| crystal | space group | case | lab value | method | remark | calculated band gap [eV] |
|---|---|---|---|---|---|---|
| Sn3Pb3Ca2 | P-4m2, tetragonal | - | - | revPBE | - | 0.0 |
| MoSSe | P-3m1 | - | MoSSe (P3m1): optical gap = 1.78 eV (film, 1 layer, 0 K, photoluminescence of the neutral exciton) | PW91 | - | 0.2 |
| GeBi4Te7 | P-3m1, trigonal | under biaxial strain of +1.5% in the (0001) plane | unstrained GeBi4Te7 (P-3m1): band gap = 0.22 eV (0 K, intrinsic conductivity against temperature) | HSE03 | doubtful: the step to a band edge, which was taken from another method's bands, may not hold here | 0.5 |
| AlFe2BiO6 | R3, rhombohedral | under biaxial strain of -2.4% in the (0001) plane | - | PBE | doubtful | 0.6 |
| In2ScN3 | Cmc21, orthorhombic | - | - | PBEsol | - | 1.5 |
| CdB4Ge | Pmmm, orthorhombic | same cell size and shape as CdB4Si | - | r2SCAN+rVV10 | - | 0.0 |
| ordered W0.5Mo0.5S2 | P-6m2, hexagonal | +3.6% [0001] uniaxial strain | unstrained W0.5Mo0.5S2 (alloy, P63/mmc): band gap = 1.4 eV (photoluminescence at ambient conditions) | PBE+D3(BJ) | - | 1.0 |
| rock-salt sodium chloride | Fm-3m, cubic | - | band gap = 8.5 eV (rock-salt, approximate) | GW (G₀W₀@PBEsol) | - | 8.1 |
| NbSiC2 | Pm, monoclinic | under biaxial strain of +2.4% in the (001) plane | - | PBEsol | - | 0.0 |
| CdYRbN2 | Ima2, orthorhombic | - | - | PBE | - | 0.4 |
| W7Mo | P-4m2 | +1% uniaxial strain along [110] | - | TPSS | - | 0.0 |
| CuAu-I ordered In0.5Ga0.5As | - | - | In0.5Ga0.5As (alloy): band gap = 0.8 eV (polycrystal, 100 K, direct, n = 5e16 to 2.5e18 cm-3, photoconductivity) | WC | - | 0.0 |